Computed values

Task: estimate the DFT-HSE06 result for hexagonal ordered Si0.5Ge0.5 (space group #187) (at 3 GPa).
Answer: calculated band gap 0.93 eV
When Si0.5Ge0.5 (alloy, amorphous) is measured, the optical gap is 1.45 eV (film, hydrogenated a-Si,Ge:H, about 50 at.% Ge, glow discharge, Tauc plot).

Q: What does mBEEF give for cubic TaSTe (space group #216)?
A: The calculated band gap is 0.00 eV.

Q: What does DFT-HSE06 give for CaO (-1.6% uniaxial strain along [110])?
A: The calculated band gap is 5.26 eV.
Measurements on unstrained CaO (Fm-3m) find a band gap of 7.0 eV.

Task: estimate the DFT-HSE06 result for rhombohedral Y6WO12 (space group #148) (+3% biaxial strain in the (11-20) plane).
Answer: calculated band gap 4.64 eV

Q: What does sX-LDA give for Ir3In (space group Pm-3m)?
A: The calculated band gap is 0.00 eV.

Q: What does DFT-HSE06 give for orthorhombic In3AsS2 (space group #71)?
A: The calculated band gap is 0.00 eV.

Task: estimate the HSE12s result for SrBi2ZrO6 (space group R3) (at 4 GPa).
Answer: calculated band gap 4.26 eV

Task: estimate the DFT-HSE06 result for orthorhombic MoPd (space group #51).
Answer: calculated band gap 0.00 eV

Q: What does AM05 give for rhombohedral Hf2V3Co (space group #166) (-2% uniaxial strain along [11-20])?
A: The calculated band gap is 0.00 eV.

Q: What does B1WC give for trigonal GaAl2N3 (space group #164) (+1% uniaxial strain along [11-20])?
A: The calculated band gap is 4.06 eV.
When GaAl2N3 (alloy, P63mc) is measured, the band gap is 4.87 eV (film, optical transmittance and reflectance).

Q: What does HISS give for tetragonal CdVPd2 (space group #123)?
A: The calculated band gap is 0.00 eV.

Q: What does sX-LDA give for trigonal Bi4Sb2S3 (space group #164)?
A: The calculated band gap is 0.60 eV.

Task: estimate the MS0 result for calcite CaCO3 (at 16 GPa).
Answer: calculated band gap 6.00 eV

Task: estimate the DFT-HSE06 result for RbK2CuSe2 (space group I4/mmm).
Answer: calculated band gap 2.60 eV

Task: estimate the GW (G0W0@r2SCAN) result for monoclinic PbNb2O6 (space group #12).
Answer: calculated band gap 4.14 eV

Task: estimate the DFT (LDA) result for orthorhombic InS (space group #58) (+0.5% biaxial strain in the (100) plane).
Answer: calculated band gap 1.19 eV
In experiments on unstrained InS (Pnnm), the band gap is 1.9 eV (single crystal, 300 K, optical measurements).